Computed values

Crystal, Symmetry, System, Method, Volume per atom [Å³/atom], measured
titanium niobium molybdenum carbide Ti2Nb2MoC5, "R-3m, #166", -, MACE-MPA-0 (machine-learned potential), 10.7, -
yttrium scandium phosphide YScP2, "P4/mmm, #123", -, MACE-MPA-0 (machine-learned potential), 21.0, -
RuAl, P-6m2, -, PET-OMat-S (machine-learned potential), 14.1, RuAl (Pm-3m): volume = 13.39 Å³/atom (diffraction)
Ni, Fm-3m, -0.75% uniaxial strain along [110], PET-OMat-S (machine-learned potential), 10.7, unstrained Ni (Fm-3m): volume = 10.94 Å³/atom (diffraction)
K10N3I, "P-6m2, #187", uniaxial [0001] strain of +3.6%, PBEsol, 37.0, -
KLaSn2O6, P4/mmm, +1% biaxial strain in the (001) plane, r2SCAN, 13.6, -
α-Ge3N4, -, under biaxial strain of +2% in the (0001) plane, PBEsol, 12.8, -
barium zirconium titanium oxide Ba3ZrTi2O9, "Pmm2, #25", pressurized to 6 GPa, PET-OMAD-S (machine-learned potential), 12.9, -